Computed values

AgAl₃ [Pm3̄m, No. 221] | DFT (PBE) | electronic density of states near the Fermi level (within about 0.2 eV) 0.341 states/eV per atom | average vF 12.95 10⁵ m/s
L12 LaPd3 [Pm-3m], -3.6% biaxial strain in the (001) plane, other dimensions held | DFT (PBEsol) | average nearest-neighbor distance 2.829 Å | shortest Pd nearest-neighbour distance 2.829 Å | d_max from Pd to its first coordination shell 2.883 Å
HfRuN [P3m1, No. 156] | DFT (r2SCAN) | average volume per atom 13.4 Å³ per atom
rutile germanium dioxide, external pressure of 3 GPa | GW (G0W0@PBE) | calculated band gap 3.82 eV; vs measured: GeO2 (rutile, P42/mnm) at ambient pressure: band gap = 4.6 eV (single crystal, spectroscopic ellipsometry)
CaGaSiH [P3m1, No. 156], (0001) biaxial strain, ε = -1.5% | DFT (r2SCAN) | calculated band gap 0.61 eV
niobium arsenide (NbAs) [I4₁md, No. 109], external pressure of 10 GPa | DFT (PBEsol) | elastic constant C44 100.0 GPa | VRH Poisson's ratio 0.293 | polycrystalline longitudinal sound velocity 6.496 km/s | isotropic aggregate VS 3.514 km/s | Debye temperature (elastic) 460.4 K; vs measured: NbAs (Weyl semimetal phase, I41md) at ambient pressure: Debye temperature = 450 K (single crystal, calorimetric, thermal relaxation calorimetry)
Ta₂NbRu₃ [P4/mmm, No. 123] | DFT (PBEsol) | bulk modulus B0 246 GPa
InAlP₂ [P4̄m2, No. 115] | GW (G0W0@PBE) | calculated direct gap Eg,dir 2.479 eV; vs measured: In0.5Al0.5P (zincblende random alloy, F-43m): smallest direct gap = 2.6 eV (film, low-temperature optical absorption)
ZrHfN2 [R-3m] | DFT (PBEsol) (remark: without LO-TO splitting) | highest-frequency Γ mode without LO–TO splitting 525 cm-1
half-Heusler ScPdSb, external pressure of 6 GPa | DFT (PBEsol) (remark: without LO-TO splitting) | highest-frequency Γ mode without LO–TO splitting 240 cm-1
lanthanum aluminum germanide (LaAlGe) [I4₁md, No. 109], (001) biaxial strain, ε = +2.4% | DFT (PBEsol) | perpendicular strain ε⊥ along the (001) normal -1.412 %
zincblende zinc sulfide, under uniaxial strain of -1% in the [110] direction | PBE+D4+U | average volume per atom 18.9 Å³ per atom; vs measured: unstrained ZnS (F-43m): volume = 20.51 Å³/atom (diffraction)